{"compound": "tetragonal Ge2SiN4", "space_group": "#141", "system": "In at the Ge position, 1 in 8", "method": "r²SCAN", "unit cell dimension a [angstrom]": 5.756, "unit cell dimension c [angstrom]": 8.153, "average nearest-neighbor distance at the 6-coordinate dopant site [angstrom]": 2.146, "ΔV_atom/V_atom [%]": 3.141}
{"compound": "orthorhombic BiInS3", "space_group": "#62", "method": "r²SCAN", "unit cell dimension a [angstrom]": 9.432, "lattice constant b [angstrom]": 3.927, "unit cell dimension c [angstrom]": 13.25, "experimental value": "BiInS3 (Pnma): a = 9.927, b = 3.889, c = 13.222 Å (film, 500 nm, X-ray diffraction, on the paper's own axes)"}
{"compound": "orthorhombic dipalladium trioxide", "space_group": "#65", "method": "r²SCAN", "unit cell dimension a [angstrom]": 7.364, "lattice constant b [angstrom]": 10.07, "unit cell dimension c [angstrom]": 3.073}
{"compound": "MgZn7SSe7", "space_group": "Cm", "method": "r²SCAN", "unit cell dimension a [angstrom]": 11.32, "lattice constant b [angstrom]": 8.008, "unit cell dimension c [angstrom]": 9.812}